hybrid DFT (HSE06) run on cadmium scandium nitride (CdSc₃N) (Pm-3m) finished: volume per atom = 18 Å^3/atom
DFT (r2SCAN) run on Pt3Ni2Cd (P4/mmm) (remark: doubtful) finished: volume per atom = 14 Å^3/atom
MACE-MPA-0 (machine-learned potential) run on zirconium platinum germanide (ZrPtGe₂) (P4/nmm) finished: volume per atom = 18 Å^3/atom
HSEsol run on magnesium zirconium carbide (MgZr₂C) (R-3m) finished: volume per atom = 18 Å^3/atom
PET-OMat-S (machine-learned potential) run on chalcopyrite CuBS₂, -1% [110] uniaxial strain finished: volume per atom = 14 Å^3/atom
r2SCAN+rVV10 run on TlTeH (P-1) (remark: doubtful: it relaxed to a cell whose proportions differ from the given one's by over 8%) finished: volume per atom = 30 Å^3/atom
PET-OMAD-S+D3(BJ) (machine-learned potential) run on potassium aluminum sulfide (KAlS₂) (I-42d) finished: volume per atom = 23 Å^3/atom
PET-OMat-S (machine-learned potential) run on Ti-Ru compound Ti₂Ru (P-3m1) finished: volume per atom = 15 Å^3/atom
r2SCAN+D3(BJ) run on Zn₂BiSbO₆ (R-3) finished: volume per atom = 13 Å^3/atom
DFT (r2SCAN) run on SrSnHgO2Cl2 (Cm) finished: volume per atom = 22 Å^3/atom
DFT-PBEsol run on Sc3In2N5 (C2/m) finished: volume per atom = 12 Å^3/atom
DFT-PBEsol run on CaCo₂SiSb (I4mm), (001) plane strained biaxially by -1.2% finished: volume per atom = 16 Å^3/atom
DFT (LDA) run on La-Al compound LaAl (P2₁/m) finished: volume per atom = 27 Å^3/atom
r2SCAN+SOC run on BaPtZnIn (R3m), +1.5% uniaxial strain along [0001] finished: volume per atom = 27 Å^3/atom
SevenNet-l3i5 (machine-learned potential) run on Zr2MoMg (P4/mmm) (remark: doubtful: it relaxed to a cell whose proportions differ from the given one's by over 8%) finished: volume per atom = 21 Å^3/atom
rVV10 run on Sn₃S₂Se₄ (P-3m1) finished: volume per atom = 26 Å^3/atom
MACE-MPA-0 (machine-learned potential) run on strontium nickel silicide (SrNiSi₃) (Fmm2) finished: volume per atom = 17 Å^3/atom
r2SCAN+rVV10 run on LaCr₂Si₂C (P4/mmm), -0.5% [001] uniaxial strain finished: volume per atom = 14 Å^3/atom
BLYP run on TaNO (C2/m) finished: volume per atom = 14 Å^3/atom [experimental value: volume 13.51 Å³/atom (diffraction)]
rVV10 run on SnGeC (P3m1) finished: volume per atom = 21 Å^3/atom
optPBE-vdW run on gallium telluride (Ga₂Te₃) (I4₁md), (001) plane strained biaxially by +0.75% finished: volume per atom = 37 Å^3/atom
DFT (r2SCAN) run on TiMoCu2 (Imm2) finished: volume per atom = 14 Å^3/atom
PET-OMAD-S (machine-learned potential) run on Pb3Zn2S5 (C2/m) finished: volume per atom = 24 Å^3/atom
MACE-MPA-0 (machine-learned potential) run on CdZn4Se4Te (Cm) finished: volume per atom = 26 Å^3/atom
OFR2 run on Pd-Ni compound PdNi₅ (P-6m2) finished: volume per atom = 11 Å^3/atom
PET-OMAD-S (machine-learned potential) run on Si4CGe3 (P3m1) finished: volume per atom = 18 Å^3/atom
HISS run on YFe2GeSi (I4mm) (remark: doubtful: it relaxed to a cell whose proportions differ from the given one's by over 8%) finished: volume per atom = 17 Å^3/atom
OFR2 run on Ga3BP4 (P-4m2), +1.5% biaxial strain in the (001) plane finished: volume per atom = 18 Å^3/atom
r2SCAN+SOC run on sodium barium tantalum oxide (NaBaTa₂O₆) (P4/mmm) finished: volume per atom = 13 Å^3/atom
DFT-PBEsol run on ordered Cu₂Sn₀.₅Ge₀.₅S₃ (Cm), (100) plane strained biaxially by +2% finished: volume per atom = 19 Å^3/atom
N12 run on Li3Ag (Cmmm) finished: volume per atom = 17 Å^3/atom
hybrid DFT (HSE06) run on Au-Ga compound AuGa₇ (Fm-3m) finished: volume per atom = 18 Å^3/atom